DFT results

When omeiite (OsAs₂) in Pnnm (+1% equibiaxial strain in (010)) is calculated with PBEsol, the V/N is 17.1 Å³/atom. Experimentally, unstrained OsAs2 (Pnnm) has a volume of 16.82 Å³/atom (diffraction).

We ran PBE+D3(BJ) on CsPbI₃ (cesium lead triiodide) in Pm3̄m (at 2 GPa) and found that its m_e* is 0.12 m₀.

When CoNi in Pm-3m is calculated with MACE-MPA-0 (machine-learned potential), the ΔE_f is 0.15 eV/atom.

We ran PBE on PbSi2C3 in Imm2 (+2.4% uniaxial strain along [010], other dimensions held) and found that its m_e* is 0.29 m₀.

When a sheet of NbTe₂ (niobium ditelluride) is calculated with PW91, the near-Fermi-level density of states (DOS, window half-width ≈ 0.2 eV) is 0.774 states/eV per atom.

We ran r2SCAN+D3(BJ)-ATM on TaNbS₂Se₂ in P3m1 and found that its near-Fermi-level density of states (DOS, window half-width ≈ 0.2 eV) is 0.820 states/eV per atom.

We ran PBE+rVV10L on PbZnSSe in P6̄m2 (remark: doubtful) and found that its near-Fermi-level density of states (DOS, window half-width ≈ 0.2 eV) is 0.310 states/eV per atom.

We ran SevenNet-0 (machine-learned potential) on Mg₂ZnO₃ in P3̄m1 (-2% strain applied along the [0001] axis) (remark: without LO-TO splitting) and found that its highest optical phonon frequency at Γ is 600 cm⁻¹.